Simulation summary

Q: What does PBEsol give for AgHf<sub>4</sub>N<sub>2</sub>S (space group P-6m2, no. 187)?
A: The resistivity ρ at 300 K is 40.8 μΩ-cm.

Task: estimate the r2SCAN result for famatinite-type As<sub>4</sub>GaIn<sub>3</sub> (remark: without LO-TO splitting).
Answer: ω<sub>max</sub>(Γ) 243 cm⁻¹

Task: estimate the Stillinger-Weber (force field) result for zinc-blende CdS (space group F-43m) (-0.5% biaxial strain in the (110) plane).
Answer: strain energy E<sub>s</sub> 0.522 meV atom⁻¹ and direction-averaged in-plane stress σ<sub>ip</sub> (positive for tension) -0.677 GPa

Task: estimate the PBEsol result for As<sub>4</sub>Ga<sub>5</sub>P (space group I-4, no. 82) (in the unit cell of In<sub>5</sub>PAs<sub>4</sub>).
Answer: theoretical bandgap 0.00 eV
As measured, unstrained GaP0.2As0.8 (alloy, F-43m) has a band gap of 1.65 eV (300 K, direct, electroreflectance).

Q: What does HSE06 give for LaS<sub>4</sub>Sc<sub>3</sub> (space group Pm-3m, no. 221) (under biaxial strain of +1.5% in the (001) plane)?
A: The theoretical bandgap is 0.00 eV.

Task: estimate the WC result for Al<sub>3</sub>NbV<sub>2</sub> (space group C2/m, no. 12).
Answer: electronic density of states near the Fermi level (within about 0.2 eV) 0.655 states/eV per atom

Task: estimate the rVV10 result for WMo2S5Te (space group Cm).
Answer: mean atomic volume 20.1 Å³ per atom

Task: estimate the LDA result for PbCd2S2Se (space group Cmc21).
Answer: electron effective mass 0.65 m0

Task: estimate the DD-r2SCANH result for pyrite-type magnesium peroxide.
Answer: theoretical bandgap 8.45 eV
Experiment gives MgO2 (Pa-3) an optical gap of 4.41 eV (nanostructure, UV-Vis absorption).

Task: estimate the PBEsol result for Au<sub>2</sub>MgSc (space group P6<sub>3</sub>/mmc, no. 194).
Answer: mean atomic volume 18.9 Å³ per atom

Q: What does HISS+SOC give for Ta<sub>2</sub>TiW<sub>3</sub> (space group Cmm2, no. 35)?
A: The mean atomic volume is 16.6 Å³ per atom.

Task: estimate the r2SCAN result for YCoNiB2 (space group I-4m2).
Answer: bulk resistivity × MFP, c direction 11.18 10⁻¹⁶ Ω m²

Task: estimate the r2SCAN result for AgAu<sub>2</sub>Ca<sub>6</sub>Mg<sub>3</sub> (space group Cmmm, no. 65).
Answer: mean atomic volume 27.4 Å³ per atom

Task: estimate the SCAN result for BNbO<sub>4</sub> (space group I-4, no. 82).
Answer: electron effective mass 2.63 m0

Task: estimate the r2SCAN result for Ag<sub>2</sub>LaZn (space group R-3m, no. 166) (in the unit cell of MgLaAg<sub>2</sub>).
Answer: electronic density of states near the Fermi level (within about 0.2 eV) 0.761 states/eV per atom and average Fermi velocity 4.872 10⁵ m/s

Q: What does MS-B86bl give for Mg<sub>3</sub>Pt<sub>2</sub>Rh (space group P4/mmm, no. 123)?
A: The mean atomic volume is 15.3 Å³ per atom.

Task: estimate the r2SCAN result for AsMg<sub>4</sub>N<sub>6</sub>P (space group Cm, no. 8).
Answer: harmonic mean of the directional hole effective masses 1.324 m0, isotropic shear modulus μ (Hill approximation) 84.11 GPa, Hill-averaged Young's modulus 213.4 GPa, highest zone-center phonon frequency of the computed cell 972.0 cm⁻¹, mixing energy relative to Mg<sub>2</sub>PN<sub>3</sub> and Mg<sub>2</sub>AsN<sub>3</sub> in the Cmc21 structure 7.094 meV atom⁻¹ and VRH Poisson's ratio 0.269

Task: estimate the r2SCAN result for BaLaAuTe3 (space group Cmcm).
Answer: theoretical smallest direct gap 1.426 eV

Task: estimate the PBEsol result for chalcopyrite copper indium telluride (under biaxial strain of -1.5% in the (110) plane).
Answer: strain energy E<sub>s</sub> 3.787 meV atom⁻¹ and direction-averaged in-plane stress σ<sub>ip</sub> (positive for tension) -1.382 GPa

Task: estimate the r2SCAN result for Hf<sub>3</sub>N<sub>4</sub>Sc<sub>2</sub> (space group P-3m1, no. 164).
Answer: mean atomic volume 12.8 Å³ per atom

Task: estimate the HSE06 result for BaMgRb<sub>2</sub>Sb<sub>2</sub> (space group P-4m2, no. 115).
Answer: theoretical smallest direct gap 1.360 eV

Task: estimate the TPSS result for BeCN<sub>2</sub> (space group I-4m2, no. 119) (at a pressure of 5 GPa).
Answer: theoretical bandgap 3.70 eV

Q: What does HISS give for In<sub>3</sub>Pd<sub>3</sub>Pt<sub>3</sub>Sc<sub>2</sub>Zr (space group Imm2, no. 44) (under biaxial strain of -2% in the (100) plane)?
A: The mean atomic volume is 17.1 Å³ per atom.

Task: estimate the BEEF-vdW result for CuGe<sub>2</sub>HfPd (space group I-4m2, no. 119).
Answer: theoretical bandgap 0.00 eV